First-principles data

Within optB88-vdW, Re1 S1 Se1 in No. 160 is found to have a near-Fermi-level density of states (DOS, window half-width ≈ 0.2 eV) of 0.876 states/eV per atom and a ⟨v<sub>F</sub>⟩ of 2.773 10⁵ m/s. Within DFT-LDA, Sb2 Sn1 Te4 in No. 119 is found to have a calculated band gap of 0.00 eV. Within DFT (PBE), Al1 In1 N2 O8 in No. 5 is found to have a ⟨d<sub>NN</sub>⟩ (In site, 4-fold coordination) of 2.139 Å. In1 Te4 V1 in No. 187 was studied in WC, where its near-Fermi-level density of states (DOS, window half-width ≈ 0.2 eV) equals 0.759 states/eV per atom, its spin polarization around the Fermi energy equals 7.73 % and its highest spin magnetic moment among all atomic sites equals 1.377 μ_B. Within DFT (PBEsol), a nanosheet of Br1 Cl1 Ge4 P2 (uniaxial strain ε<sub>yy</sub> = +6%, y in-plane and ⊥ shortest lattice vector) (remark: doubtful) is found to have an electron affinity (EA) of 4.38 eV. In the lab, TiN (Fm-3m) shows a bulk modulus of 318 GPa (rock-salt). Within DFT (r2SCAN), rock-salt TiN in Fm-3m is found to have a bulk modulus K of 297 GPa. Within DFT (PBE), Cu1 Ge1 In1 S4 in No. 82 ((001)-plane biaxial strain: +2.4%, cell clamped out of plane) is found to have a ΔE vs. the undeformed cell of 5.328 meV atom⁻¹ and an average of the two in-plane principal stresses (tension taken as positive) of 1.673 GPa. CoAg in R-3m (+2.25% uniaxial strain along [0001]) was studied in DFT (PBEsol), where its cell volume per atom equals 13.9 Å³/atom. ScAlB2N4 in P1 (P1 order with 67% unlike pairs) was studied in DFT (PBEsol) (remark: doubtful: the cells may differ in a second way, such as a distortion that only some of them made, so their differences needn't come from the stated change), where its cell volume per atom equals 10.8 Å³/atom. Within PET-MAD-S 1.6 (machine-learned potential), a sheet of GeSe is found to have a wavenumber of the lowest-lying optical phonon at the Brillouin zone centre (negative if imaginary) of 191.4 cm-1. A nanosheet of ordered NbS<sub>1.5</sub>Se<sub>0.5</sub> was studied in r²SCAN+rVV10, where its near-Fermi-level density of states (DOS, window half-width ≈ 0.2 eV) equals 0.704 states/eV per atom. Within PET-OMAD-S+D3(BJ) (machine-learned potential), Mg4SeTe3 in Pmm2 is found to have a cell volume per atom of 30.2 Å³/atom. Within DFT (PBE), α-MnTe (remark: not the ground state) is found to have a total magnetic moment per atom of 2.04 Bohr magnetons per atom. Ba1 O6 Sr1 Zr2 in No. 225 was studied in optB88-vdW, where its cell volume per atom equals 14.8 Å³/atom. ScGaAl2N4 in P-42m (+0.8% biaxial strain in the (001) plane) was studied in DFT-LDA, where its calculated band gap equals 2.99 eV. Mo1 O7 Si1 Zn2 in No. 8 was studied in DFT (PBEsol), where its ρ<sub>calc</sub> equals 4.595 g cm⁻³, its mean nearest-neighbour distance equals 1.754 Å, its lattice constant a equals 6.377 Å, its lattice parameter b equals 8.493 Å, its unit cell dimension c equals 5.007 Å and its interaxial angle β in the conventional cell equals 102.1 degrees. Within DFT (PBEsol), a sheet of Bi2Te2Se (-2% biaxial strain in its plane) (remark: without LO-TO splitting) is found to have a top zone-centre optical mode of 166 cm-1. Ge1 O2 S2 Sn1 in No. 65 (at a pressure of 8 GPa) was studied in r²SCAN+rVV10 (remark: doubtful), where its near-Fermi-level density of states (DOS, window half-width ≈ 0.2 eV) equals 0.052 states/eV per atom. Al3 As1 P2 in No. 156 (uniaxially strained by -3.6% along [0001]) was studied in MACE-MPA-0+D3(BJ) (machine-learned potential), where its cell volume per atom equals 20.6 Å³/atom. Mo2 Ti1 in No. 69 (under biaxial strain of +1% in the (010) plane) was studied in MACE-MPA-0 (machine-learned potential), where its ΔE vs. the undeformed cell equals 3.051 meV atom⁻¹ and its average of the two in-plane principal stresses (tension taken as positive) equals 3.004 GPa. Within DFT (r2SCAN), GeSi7 in P3m1 is found to have a cell volume per atom of 20.4 Å³/atom. ordered Cs<sub>0.5</sub>K<sub>0.5</sub>F in No. 166 was studied in DFT (PBE), where its electron band mass equals 0.47 m_0. Nb2 Si8 Ta1 Zr1 in No. 21 was studied in DFT (PBE), where its calculated band gap equals 0.00 eV. Experiment gives MgTe (P63mc) a volume of 32.42 Å³/atom (diffraction). zincblende MgTe was studied in PET-OMat-S (machine-learned potential), where its cell volume per atom equals 34.5 Å³/atom.